Calculated properties

Task: estimate the r²SCAN result for a neutral native palladium interstitial (Pd_{i}) in CdLa2Pd2 (P4/mbm, #127) (30-site supercell, all Δμ = 0 relative to the elemental phases) (remark: doubtful: it includes the strain energy of another functional's geometry).
Answer: formation energy E_f 0.28 eV

Task: estimate the GGA-PBE result for a neutral silicon-site vacancy (VSi) (4-fold site) in Co2NiSi6 (Immm, #71) (36-atom supercell).
Answer: mean outward relaxation of the nearest neighbours around the defect -0.099 Å and largest atomic shift in the host crystal 0.123 Å

Task: estimate the PET-MAD-S 1.6 (machine-learned potential) result for HfN3Ti2 (Immm, #71).
Answer: bulk modulus B 237 GPa

Task: estimate the GGA-PBEsol result for the SnTeZr (100) surface (P4/nmm, #129) (t_film = 6.2 Å).
Answer: calculated energy band gap 0.00 eV

Task: estimate the rVV10 result for a neutral Te-on-Se antisite in HgCdSeTe (R3m) (28-atom cell, from the pure elements) (remark: doubtful: it includes the strain energy of another functional's geometry).
Answer: formation energy E_f 0.18 eV

Q: What does GGA-PBEsol give for Al2BaIn2 (Imm2, #44)?
A: The atomic volume is 25.9 A^3/atom.

Q: What does PBE0@PBE give for the pyrite-type zinc diselenide (110) surface (t_film = 6.6 Å)?
A: The electron affinity χ is 3.60 eV.

Q: What does r2SCAN+D3(BJ) give for a two-dimensional crystal of thorium tritelluride (P2_1/m, #11) (2 layers thick)?
A: The cleavage energy Ecl is 0.30 J/m^2.

Task: estimate the PBE0@PBE result for a two-dimensional crystal of 2H-tin(IV) sulfide (P-3m1, #164) (3 layers thick).
Answer: calculated direct band gap 3.232 eV
As measured, bulk SnS2 (CdI2 type, P-3m1) has a smallest direct gap of 2.88 eV (single crystal, forbidden direct transitions, optical absorption).

Task: estimate the r²SCAN result for the wurtzite aluminum arsenide (10-10) surface (t_film = 13.9 Å).
Answer: E_surf 0.76 J/m^2

Q: What does LDA give for Bi7SbTe12 (R3m, #160)?
A: The mixing enthalpy with respect to R-3m Bi2Te3 and R-3m Sb2Te3 is 0.787 meV atom⁻¹.

Task: estimate the MS2 result for the fcc gold (111) surface (t_film = 14.1 Å).
Answer: electronic DOS in a window of about ±0.2 eV centered on the Fermi energy 0.291 states/eV per atom

Task: estimate the GGA-PBEsol result for the Bi4GaIn3 (001) surface (I-42m, #121) (t_film = 9.8 Å).
Answer: E_surf 0.26 J/m^2

Task: estimate the GGA-PBE result for CdMgO3Zn (P3m1, #156).
Answer: bulk modulus B 108 GPa

Task: estimate the GFN1-xTB (tight binding) result for a molybdenum-for-tungsten substitution (MoW) (next to 5 S and 1 Se) in S5SeW3 (Cm, #8) (1-in-9 replacement).
Answer: calculated largest Eg near the Fermi energy 1.642 eV and calculated ε(lowest unoccupied) − ε(highest occupied) 1.642 eV

Task: estimate the PBE+D3(BJ) result for a germanium-for-gallium substitution (GeGa) (next to 1 Ga and 3 Te) in Ga2SeTe (P6_3mc, #186) (1-in-16 replacement) (remark: doubtful).
Answer: energy of substitution 1.05 eV

Q: What does r²SCAN give for a germanium-for-carbon substitution (GeC) in AlCCrNb (P6_3mc, #186) (1-in-8 replacement)?
A: The electronic DOS in a window of about ±0.4 eV centered on the Fermi energy is 0.594 states/eV per atom.

Task: estimate the MACE-MPA-0 (machine-learned potential) result for the CsCl-type CoFe (110) surface (t_film = 12.1 Å).
Answer: E_surf 2.43 J/m^2

Task: estimate the GGA-PBEsol result for the CIn2Te (11-20) surface (R3m, #160) (t_film = 3.9 Å).
Answer: electron affinity χ 3.94 eV

Task: estimate the GGA-PBEsol result for the HgP4 (010) surface (P2_1/c, #14) (t_film = 7.8 Å).
Answer: E_surf 0.71 J/m^2

Q: What does GGA-PBEsol give for the C38-type manganese aluminum germanide (100) surface (t_film = 7.7 Å)?
A: The work function Φ is 4.63 eV.

Task: estimate the r2SCAN+D3(BJ) result for AsBeGeP (R3m, #160) (remark: doubtful: it includes the strain energy of another functional's geometry).
Answer: ΔEf -0.20 eV per atom

Task: estimate the GGA-PBE result for the iron(III) oxide (0001) surface (R-3c, #167) (t_film = 4.4 Å) (remark: doubtful).
Answer: E_surf 0.77 J/m^2
In the lab, Fe2O3 (R-3c) shows a mean surface energy of 1.357 J/m².

Task: estimate the PBE0@PBE result for a two-dimensional crystal of 4H-gallium(II) selenide (2 layers thick).
Answer: calculated direct band gap 2.919 eV
When GaSe (P63mc) is measured, the band gap is 3.5 eV (film, 1 layer, 77 K, scanning tunnelling spectroscopy).